Calculations on C9H5N (space group P-1) (+1.5% biaxial strain in the (001) plane) with rVV10 yield an energy relative to the unstrained cell of 0.263 meV/atom and a mean in-plane stress, positive in tension of 0.254 GPa.
Calculations on Au5Rh3 (space group I-4m2, tetragonal) with DFT-r2SCAN yield a density of states within about 0.2 eV of the Fermi level of 1.068 states/eV per atom.
Experiment gives BaTiO3 (P4mm) a formation enthalpy of -3.4405 eV/atom (298 K). Calculations on rhombohedral BaTiO3 (space group R3m) with MS-B86bl yield a formation energy of -3.05 eV per atom.
Calculations on Al3Co4W (space group I4/mmm, tetragonal) with PET-OMat-S (machine-learned potential) (remark: without LO-TO splitting) yield a highest zone-center phonon of 378 cm⁻¹.
With HSE06+D3(BJ), we obtain for Bi2SbGaS6 (space group R3m) an electron effective mass of 0.27 electron masses.
Calculations on montroydite (mercury oxide) (space group Pnma, orthorhombic) (ε_biax = -0.8% in the (010) plane) with r2SCAN+D3(BJ) yield an electron effective mass of 1.02 electron masses.
Calculations on Co6NiPt (space group P-6m2, hexagonal) with DFT-PBEsol yield a lowest optical phonon at the zone centre (negative if imaginary) of 108.7 cm⁻¹.
With DFT-PBEsol, we obtain for Bi2O6SrTi (space group R3, rhombohedral) (P = 12 GPa) (remark: doubtful) an electron effective mass of 0.83 electron masses.
Calculations on CoLiSiZr (space group F-43m, cubic) with DFT-PBEsol yield an elastic constant C44 of 99.38 GPa, a Poisson's ratio (Hill average) of 0.250, a longitudinal speed of sound in a polycrystal of 6.798 km/s, a transverse speed of sound in a polycrystal of 3.923 km/s and an elastic Debye temperature of 551.9 K.
Calculations on Sb4Sc5Se (space group Immm, orthorhombic) (in the unit cell of Sc5Sb4S) with DFT-r2SCAN yield a density of states within about 0.2 eV of the Fermi level of 0.253 states/eV per atom.
Measurements on unstrained W (Pm-3n) find a volume of 16.42 Å³/atom (diffraction). Calculations on W (space group Pm-3n) (-0.5% uniaxial strain along [110]) with PET-OMat-S (machine-learned potential) yield a volume of 16.4 Å³ per atom.
With DFT-PBEsol, we obtain for BeCd4S5 (space group I-4m2, tetragonal) an electron effective mass of 0.16 electron masses.
With AM05, we obtain for NiPd3Sb6Sn2 (space group R-3, rhombohedral) a calculated band gap of 0.00 eV.
Calculations on Mg5PbSe6 (space group C2/m, monoclinic) with DFT-r2SCAN yield a bulk modulus of 63 GPa.
Calculations on PbTe3 (space group P4/nmm, tetragonal) with DFT-r2SCAN yield a calculated band gap of 0.00 eV.
Experimentally, MoN (phase not stated) has a formation enthalpy of -17 kcal/mol. With WC, we obtain for molybdenum mononitride (space group F-43m, cubic) (remark: doubtful: it includes the strain energy of another functional's geometry) a formation energy of -0.19 eV per atom.